## Ba2ReH7 in Cm
PBEsol results
remark: without LO-TO splitting
top zone-centre optical mode: 1999 1/cm

## Pd4AuSn in C2/m, +1.5% uniaxial strain along [001], other dimensions held
SevenNet-0 (machine-learned potential) results
remark: without LO-TO splitting
top zone-centre optical mode: 152 1/cm

## Rb2Li2PtO4 in C2/m
SevenNet-0 (machine-learned potential) results
isotropic shear modulus μ (Hill approximation): 32.33 GPa
polycrystalline Young's modulus (Hill): 83.83 GPa
ν<sub>H</sub>: 0.297
polycrystalline P-wave velocity: 4.312 km/s
transverse elastic wave velocity in the polycrystal: 2.319 km/s
Debye temperature from elastic constants: 322.8 K

## Al3B2P3As2 in R3m
OFR2 results
volume per atom: 17.7 A^3/atom

## GaLa<sub>3</sub>Zn<sub>2</sub> in Cmmm
HSE06 results
lowest zone-center optical phonon frequency (negative if imaginary): 36.32 1/cm

## Cu<sub>4</sub>LiNb in F-43m
HSE06 results
volume per atom: 13.4 A^3/atom

## Ba<sub>3</sub>Cu<sub>2</sub>O<sub>5</sub>Sc<sub>2</sub>Se<sub>2</sub> in I4/mmm, at the lattice parameters of Ba<sub>3</sub>Sc<sub>2</sub>Cu<sub>2</sub>O<sub>5</sub>S<sub>2</sub>
HSE06 results
calculated band gap: 2.81 eV
expt.: unstrained Ba3Cu2O5Sc2Se2 (I4/mmm): band gap 3.09 eV (powder, diffuse reflectance)

## NiAs-type ScTe
OFR2 results
remark: doubtful
mean carrier speed at the Fermi energy: 3.025 10⁵ m/s